First-principles data

GW (G₀W₀@HSE06) gives epsilon-InSe a calculated band gap of 1.49 eV. In the lab, it shows a band gap of 1.31 eV (4 K, near-band-edge photoluminescence peak).
PBE0@PBE predicts that LaTaO4 (P-4m2) has a calculated band gap of 4.64 eV.
HSE06@PBE predicts that K2PtBr6 (P4/mnc) (+2.25% biaxial strain in the (001) plane) has a calculated band gap of 2.27 eV.
vdW-DF2 predicts that Ni3Pd3Sn2 (P2_1/m, #11) (applied [001]–[010] shear of +3%) has a calculated band gap of 0.00 eV.
r²SCAN predicts that GdAgIn (P-62m, #189) has a calculated band gap of 0.00 eV.
r²SCAN gives Sr3Li4Si2 (C2/m, #12) a calculated band gap of 0.00 eV.
DFT-LDA gives MgPt2Ni (P4/mmm, #123) (NM calculation) a calculated band gap of 0.00 eV.
HSE12 gives TiCu2Al5 (I4/mmm, #139) a calculated band gap of 0.00 eV.
TASK predicts that Pt4Al5In (Cm) has a calculated band gap of 0.00 eV.
DFT-LDA predicts that MoW3S8 (Imm2) has a calculated band gap of 0.90 eV. In the lab, Mo0.25W0.75S2 (alloy, P63/mmc) shows an optical gap of 1.9 eV (1 layer, reflectance contrast at room temperature).
GGA-PBEsol gives hexagonal Pd2Si (-2% isotropic strain within the (10-10) plane) a calculated band gap of 0.00 eV. As measured, unstrained Pd2Si (P-62m) has a band gap of 0 eV (a metal, no gap).
mBEEF predicts that C6H5NO2 (P-1, #2) has a calculated band gap of 3.64 eV.
evGW0@r2SCAN predicts that GeI3 (R-3, #148) (+3% isotropic strain within the (10-10) plane) has a calculated band gap of 4.35 eV.
DFT-LDA predicts that ramsdellite TiO2 (Pnma, #62) has a calculated band gap of 2.45 eV. In experiments on TiO2 (phase not stated), the band gap is 2.9 eV.
HSE12 predicts that C6H3F3 (C2/c, #15) (pressure: 3 GPa) has a calculated band gap of 5.70 eV.
B3LYP gives Au2CdSiS3Te (Cm, #8) a calculated band gap of 1.33 eV.
OFR2 gives Sr3BiO6 (R-3, #148) (uniaxial strain ∥ [0001]: +0.5%) a calculated band gap of 0.00 eV.
HSE gives Zr4InBi (Cmmm, #65) (+3% isotropic strain within the (100) plane) a calculated band gap of 0.00 eV.
DFT-LDA predicts that TiRhAgAl (I-4m2, #119) (cell parameters taken from TiCoAgAl) has a calculated band gap of 0.00 eV.
DFT-LDA predicts that BiTeF (P3m1) has a calculated band gap of 0.97 eV.
DSH gives C10H12Sb2O4 (P-1) a calculated band gap of 5.71 eV.
GGA-PBEsol gives Co6Ag (C2/m, #12) (cell parameters taken from Co6Cu) a calculated band gap of 0.00 eV.
optB88-vdW gives SrLi4Ge3 (P4/mmm, #123) a calculated band gap of 0.00 eV.
HSE12 predicts that GaNbO4 (P1) has a calculated band gap of 4.61 eV.
HSEsol gives L10 AuCu (uniaxial strain ∥ [110]: -0.8%) a calculated band gap of 0.00 eV.
r²SCAN predicts that AgCo2AlTe4 (I-42m, #121) (remark: not the ground state; doubtful) has a calculated band gap of 0.00 eV.
PBEsol+DMFT gives Hf4VCrN4 (Cm, #8) a calculated band gap of 0.00 eV.
GGA-PBEsol predicts that Lu2S2Te (Immm, #71) has a calculated band gap of 1.42 eV.
r²SCAN predicts that KAlSe2 (I4/mcm, #140) (-1.2% isotropic strain within the (001) plane) has a calculated band gap of 3.64 eV.
r2SCAN+D3(BJ) predicts that CaCuO2 (Cmmm, #65) (pressure: 16 GPa) has a calculated band gap of 0.00 eV. Experimentally, CaCuO2 (P4/mmm) at ambient pressure has a band gap of 1.5 eV.
GFN1-xTB (tight binding) predicts that InB3N4 (Imm2, #44) (cell parameters taken from GaB3N4) (remark: doubtful: it relaxed to a cell whose proportions differ from the given one's by over 8%) has a calculated band gap of 0.61 eV.
HSE predicts that LaIrSn2 (Cmcm, #63) has a calculated band gap of 0.00 eV.